[HSE06 hybrid DFT] hexagonal sodium bismuthide (space group P6_3/mmc): calculated Eg (direct) = 0.22 eV; vs lab value: Na3Bi (P63/mmc): band gap 0.3 eV (film, 2 layers, 5 K, scanning tunnelling spectroscopy)